First-principles data

HSE06 run on Zr2MoB6 in P6/mmm, (10-10) surface, 9.3 Å film finished: work function Φ = 4.20 eV
rVV10 run on MgV₂Cl₆ in C2/m, neutral chlorine vacancy (next to 2 Mg and 1 V), 27 atoms/cell (remark: not the ground state) finished: net μ_spin per cell = 19 μ_B, maximum spin magnetic moment on a single atom = 2.800 μ_B
HSE06 run on Cu3VSTe3 in R3m finished: enthalpy of formation = -0.45 eV per atom
PET-OMat-S (machine-learned potential) run on Ni₁₃Cu₃ in Amm2, cobalt substitutional on nickel (site 2 of 7), 1 in every 26 substituted finished: substitution energy E_sub = 0.05 eV
r2SCAN run on Sc₂SbS (11-20) surface in R-3m, t_film = 9.5 Å finished: density of electronic states g(E) within roughly 0.2 eV on either side of the Fermi level = 0.462 states/eV per atom
PBEsol+U run on MgCu₂SiSe₃Te (010) surface in Cm, t_film = 4.1 Å finished: IP = 5.50 eV
HISS run on K₇NbAs₄ in Pmn2₁ finished: computed max. energy gap near E_F = 1.926 eV, computed E_LUMO − E_HOMO = 1.926 eV [lab value: band gap = 1.8 eV]
r2SCAN-L run on Ca4AuBi3 in P4/mmm, Ag substituting for Au, 1 in 4 (remark: doubtful) finished: density of electronic states g(E) within roughly 0.4 eV on either side of the Fermi level = 0.321 states/eV per atom